DFT results

1. Ge3Te2Se (P-3m1): r2SCAN+rVV10 bulk modulus 59 GPa
2. B2 ThTe: r2SCAN+rVV10 bulk modulus 91 GPa [expt.: bulk modulus = 102 GPa (high-pressure X-ray diffraction)]
3. GaZr (I4_1/amd): r2SCAN bulk modulus 123 GPa
4. V2Nb4Si5 (Ibam): r2SCAN bulk modulus 204 GPa
5. FeNi3Se4 (P-3m1): r2SCAN bulk modulus 93 GPa
6. Hf4AgZn (P4/mmm): r2SCAN bulk modulus 119 GPa
7. double perovskite YBa2SbO6: r2SCAN bulk modulus 144 GPa
8. Ga2V6N (I4/mmm): r2SCAN bulk modulus 176 GPa
9. Sc2Cu2Sr3O5S2 (I4/mmm): r2SCAN bulk modulus 100 GPa
10. TiHf2N2 (C2/m): r2SCAN bulk modulus 218 GPa
11. ordered Mg0.25Zn0.75Se (I-42m): r2SCAN bulk modulus 61 GPa
12. rock-salt BiLa: r2SCAN+rVV10 bulk modulus 53 GPa [expt.: bulk modulus = 52 GPa (rock salt (B1), powder, high-pressure synchrotron XRD)]
13. GaBe2CuS4 (I-42m): r2SCAN bulk modulus 92 GPa
14. Sc4C2S (R-3m): r2SCAN bulk modulus 98 GPa
15. Y4Al6O15 (C2/c): r2SCAN bulk modulus 110 GPa
16. Ru2LaGe2 (I4/mmm): r2SCAN bulk modulus 124 GPa
17. rock-salt PaC: r2SCAN bulk modulus 180 GPa
18. CrSc2C3 (Pbam): r2SCAN bulk modulus 178 GPa
19. TlZnZr6 (Pm-3): r2SCAN bulk modulus 102 GPa
20. Sc2O (Fd-3m): r2SCAN bulk modulus 109 GPa
21. BaTa2Nb2O6 (P4/mmm): r2SCAN bulk modulus 217 GPa
22. Ir3Rh (I4/mmm): r2SCAN bulk modulus 357 GPa
23. SnSc3O (Pm-3m): r2SCAN bulk modulus 108 GPa
24. CuGePSe (Pca2_1): r2SCAN bulk modulus 77 GPa